Task: estimate the an estimate of Ce³⁺'s light (PBEsol ΔSCF and a learned potential's force constants, scaled to measurement) result for Gd2Si4CN6 (space group P21/c).
Answer: estimated energy of Ce³⁺'s 5d-4f emission 2.38 eV

Q: What does an estimate of Ce³⁺'s light (r²SCAN+U ΔSCF and a learned potential's force constants, scaled to measurement) give for monoclinic Gd(CN2)Cl (space group #11)?
A: The estimated energy of Ce³⁺'s 5d-4f emission is 3.07 eV.

Task: estimate the an estimate of Ce³⁺'s light (r²SCAN+U ΔSCF and a learned potential's force constants, scaled to measurement) result for cubic HeLu2Hf2O7 (space group #227).
Answer: estimated energy of Ce³⁺'s 5d-4f emission 3.27 eV

Task: estimate the an estimate of Ce³⁺'s light (r²SCAN+U ΔSCF and a learned potential's force constants, scaled to measurement) result for orthorhombic LaMgAl3O7 (space group #35).
Answer: estimated energy of Ce³⁺'s 5d-4f emission 3.12 eV

Task: estimate the an estimate of Ce³⁺'s light (PBEsol ΔSCF and a learned potential's force constants, scaled to measurement) result for cubic gadolinium sesquioxide (Gd2O3) (space group #206).
Answer: estimated energy of Ce³⁺'s 5d-4f emission 2.24 eV

Q: What does an estimate of Ce³⁺'s light (PBEsol ΔSCF and a learned potential's force constants, scaled to measurement) give for Na3GdI6 (space group P21/c)?
A: The estimated energy of Ce³⁺'s 5d-4f emission is 3.18 eV.

Q: What does an estimate of Ce³⁺'s light (PBEsol ΔSCF and a learned potential's force constants, scaled to measurement) give for orthorhombic Lu2ZrO5 (space group #63)?
A: The estimated energy of Ce³⁺'s 5d-4f emission is 2.92 eV.

Q: What does an estimate of Ce³⁺'s light (PBEsol ΔSCF and a learned potential's force constants, scaled to measurement) give for orthorhombic NaLuCl4 (space group #60)?
A: The estimated energy of Ce³⁺'s 5d-4f emission is 3.51 eV.

Task: estimate the an estimate of Ce³⁺'s light (r²SCAN+U ΔSCF and a learned potential's force constants, scaled to measurement) result for trigonal barium tetragermanate (BaGe4O9) (space group #150).
Answer: estimated energy of Ce³⁺'s 5d-4f emission 3.84 eV

Task: estimate the an estimate of Ce³⁺'s light (PBEsol ΔSCF and a learned potential's force constants, scaled to measurement) result for tetragonal Ca2AlO3Br (space group #129).
Answer: estimated energy of Ce³⁺'s 5d-4f emission 3.16 eV

Task: estimate the an estimate of Ce³⁺'s light (PBEsol ΔSCF and a learned potential's force constants, scaled to measurement) result for triclinic calcium carbonate (CaCO3) (space group #2).
Answer: estimated energy of Ce³⁺'s 5d-4f emission 3.41 eV

Q: What does an estimate of Ce³⁺'s light (PBEsol ΔSCF and a learned potential's force constants, scaled to measurement) give for Li4Sr3Si2N6 (space group C2/m)?
A: The estimated energy of Ce³⁺'s 5d-4f emission is 2.14 eV.